First-principles data

* Ag3Au2Zn (space group P4/mmm), on the lattice of Mg3Au2Zn: DFT-r2SCAN computed band gap 0.00 eV
* SnGe4 (space group R3m): MS2 computed band gap 0.00 eV
* Mg2Hg3Se3Te2 (space group R3m), -3% biaxial strain in the (0001) plane: B3PW91 computed band gap 0.33 eV
* hcp Ru, +3% uniaxial strain along [0001]: DFT (LDA) computed band gap 0.00 eV; vs experiment: unstrained Ru (hexagonal, P63/mmc): band gap 0 eV (a metal, no gap)
* RaSrMgMoO6 (space group F-43m): r²SCANh computed band gap 3.29 eV
* Li3PTeSe3 (space group Cm), -0.75% biaxial strain in the (100) plane: DFT-HSE06 computed band gap 2.48 eV
* Ta4W (space group I4/m): HSE12s computed band gap 0.00 eV
* HfNiSi (space group I4/mmm): TM computed band gap 0.00 eV
* Ca3SbBr3 (space group Pm-3m): DFT-HSE06 computed band gap 2.60 eV
* MgSiPAs (space group I212121): DFT-HSE06 computed band gap 1.89 eV
* tetragonal LaSeF: DFT-HSE06 computed band gap 2.02 eV; vs experiment: band gap 2.2 eV
* InZn (space group C2/m): HISS+SOC computed band gap 0.00 eV
* h-BN (space group P63/mmc), +1.2% biaxial strain in the (0001) plane: MN15 computed band gap 6.96 eV; vs experiment: unstrained BN (hexagonal (α-BN), P63/mmc): band gap 6.0 eV (approximate)
* Li2ThSnSe4 (space group P2/m), -3% biaxial strain in the (001) plane, other dimensions held: DD-r²SCANH computed band gap 1.20 eV
* VMnCd (space group I4mm): DFT-r2SCAN computed band gap 0.00 eV
* Ca2LaAlN (space group P4/mmm), on the lattice of Ca2LaInN: HISS computed band gap 0.00 eV
* IrGe (space group P63/mmc): HISS computed band gap 0.00 eV; vs experiment: IrGe (B13, MnP type, Pnma): band gap 0 eV (a metal, no gap)
* GaAlNAs (space group P3m1), at 9 GPa: LDA+SOC computed band gap 0.00 eV
* berndtite (SnS2) (space group P-3m1), -3% uniaxial strain along [1-100]: DD-PBE0 computed band gap 2.05 eV; vs experiment: unstrained SnS2 (CdI2 type, P-3m1): band gap 2.22 eV (single crystal, 300 K, indirect, allowed transitions, optical absorption)
* CaPr2S3 (space group P-3m1), on the lattice of CaLu2S3: HSE03 computed band gap 0.00 eV
* Ta5Pd2 (space group I4/mmm), +0.8% biaxial strain in the (001) plane: DFT-r2SCAN computed band gap 0.00 eV
* Ca3Hg2P4 (space group C2/m), on the lattice of Ca3Zn2P4: DFT-HSE06 computed band gap 0.00 eV
* Sr2ScO3Cl (space group P4/nmm), +1.5% uniaxial strain along [110]: DFT-HSE06 computed band gap 5.48 eV
* NiZnSi (space group P42/mmc): AM05 computed band gap 0.00 eV